Calculated properties

Nd2TeS2 (space group P-3m1, trigonal) by r2SCAN meta-GGA -> cell volume per atom 29.1 Å³ per atom [experimental value: volume 28.33 Å³/atom (diffraction)]
CuNi6Zr2 (111) (space group C2/m, monoclinic), non-spin-polarized by r2SCAN meta-GGA -> WF 4.42 eV
GaSm2Ge (space group P2_1/m, monoclinic) by r2SCAN meta-GGA -> cell volume per atom 24.6 Å³ per atom
CaB2C2 (space group I4/mcm) by the study of doping limits (r2SCAN+rVV10, against HSE06's band edges) -> n-type doping limit below the conduction band minimum -1.88 eV, p-type doping limit above the VBM -0.25 eV, max(n-type doping limit below CBM, p-type doping limit above VBM) -0.25 eV
Al2Hg3Se6 (space group R3, rhombohedral) by r2SCAN meta-GGA -> calculated smallest valence-to-conduction band separation at the same k-point 0.99 eV
Ca5Ge2N6 (11-2) (space group C2/c, monoclinic) by r2SCAN+rVV10 -> specific surface energy 1.14 J m⁻²
Hf4AgN3 (01-15) (space group R-3m, rhombohedral) by r2SCAN meta-GGA -> WF 3.24 eV
Mg6CdIn (space group P-6m2), (0001) surface by r2SCAN meta-GGA (remark: on the Mg3In side of (0001), nearest to In and Mg) -> r2SCAN dissociative adsorption energy of H2 (adjacent fragments) 0.19 eV